Computed values

HSE06+D3 gives ICl₃ in P-1 (at 1 GPa) a calculated smallest direct gap of 2.824 eV and a hole mass (harmonic mean over directions) of 1.941 m_e.

hybrid DFT (HSE06) gives CsLiZrF6 in P312 a calculated smallest direct gap of 9.190 eV and a hole mass (harmonic mean over directions) of 2.227 m_e.

DFT (PBEsol) predicts that Zn₂HgMgSe₂S₂ in Cm has a calculated smallest direct gap of 0.885 eV.

DFT (r2SCAN) predicts that LiLuNiSn in F-43m has a calculated smallest direct gap of 0.978 eV.

DD-RSH-CAM gives MgGa2GeO6 in R-3 a calculated smallest direct gap of 7.271 eV and a median energy of the optical transitions of 14.42 eV.

WC gives Ca2ScBiO6 in Fm-3m a calculated smallest direct gap of 2.562 eV.

revM11 gives PbBa₃O₄ in Cmmm a calculated smallest direct gap of 8.091 eV.

DFT (LDA) gives Sn₃Ti₂S₆Se₄ in P3m1 (remark: doubtful: the gap is so narrow that the bands may be crossed or inverted) a calculated smallest direct gap of 0.181 eV.

HSE12s gives Sc₃YO₆ in R-3 a calculated smallest direct gap of 6.346 eV.

r2SCAN0 predicts that LaAlSiO in P63mc has a calculated smallest direct gap of 2.350 eV.

DFT (LDA) predicts that Ag2MgC2O6 in R-3 has a calculated smallest direct gap of 1.512 eV.

hybrid DFT (HSE06) gives SrB₂S₄ in R-3 (+3% biaxial strain in the (0001) plane) a calculated smallest direct gap of 4.032 eV, a hole mass (harmonic mean over directions) of 1.790 m_e, an energy relative to the unstrained cell of 11.26 meV/atom and a mean in-plane stress, positive in tension of 2.489 GPa.

DD-r2SCANH predicts that 2H-CuScO₂ has a calculated smallest direct gap of 4.051 eV. In the lab, CuScO2 (3-layer polytype, R-3m) shows an optical gap of 3.88 eV (powder, UV-vis absorption spectra).

LMBJ gives C₄H₁₂F₄O₂S₂Sn₂ in P-1 (at 4.5 GPa) a calculated smallest direct gap of 5.265 eV.

vdW-DF-C09 gives Cs₂GeClBr₃ in Immm (-3% biaxial strain in the (001) plane, other dimensions held) a calculated smallest direct gap of 1.162 eV.

AK13 predicts that In3Sc2N5 in C2/m (+3% uniaxial strain along [001]) has a calculated smallest direct gap of 2.007 eV.

M06-SX gives Na₂CO₃ in P6₃/mmc (-1.5% biaxial strain in the (0001) plane) a calculated smallest direct gap of 5.245 eV.

GW (G0W0 from r2SCAN) predicts that CuAg3Hg2Si2S8 in P1 has a calculated smallest direct gap of 1.300 eV.

hybrid DFT (HSE06) predicts that NbAg₃Se₃Te in R3m has a calculated smallest direct gap of 2.484 eV and a median energy of the optical transitions of 5.252 eV.

hybrid DFT (HSE06) predicts that orthorhombic tridymite (SiO2) in C2221 (+5.4% shear strain between [001] and [100]) has a calculated smallest direct gap of 7.399 eV, an energy relative to the unstrained cell of 3.578 meV/atom and a shear stress of 1.383 GPa. As measured, unstrained SiO2 (P42/mnm) has an optical gap of 8.75 eV (single crystal, 290 K, optical absorption threshold).

HISS+SOC predicts that Be₂Cd₃Se₄Te in R3m has a calculated smallest direct gap of 0.920 eV and a hole mass (harmonic mean over directions) of 0.335 m_e.

GW (G0W0 from PBE) gives C16H8F6O6S2 in P-1 a calculated smallest direct gap of 3.913 eV.

DFT (PBEsol) gives Al₅Ga₂P₄As₃ in R3m (+1% biaxial strain in the (10-10) plane) a calculated smallest direct gap of 1.426 eV.

SCAN0 predicts that Sr₃SiO in Pnma has a calculated smallest direct gap of 1.532 eV. When it is measured, the band gap is 0.84 eV (powder, diffuse reflectance).